Simulation summary

formula, symmetry, experiment, functional, calculated VBM–CBM gap [eV]
BiInTe3, R-3m, -, r2SCAN+rVV10, 0.24
LiLuCl4, P2/c, -, hybrid DFT (HSE06), 6.23
AgC4N3, R-3c, -, DFT (r2SCAN), 2.97
MgGa2Se4, R-3m, "band gap = 2.2 eV (290 K, optical absorption)", hybrid DFT (HSE06), 1.26
CaCu2Ge2, I4/mmm, -, DFT (r2SCAN), 0.00
HfSn2SeS5, P3m1, -, an optimally tuned hybrid with spin-orbit coupling, 1.49
vacancy-ordered double perovskite K2TiCl6, Fm-3m, -, DD-r2SCANH, 4.78
Sr2I3Br, P21, -, hybrid DFT (HSE06), 4.90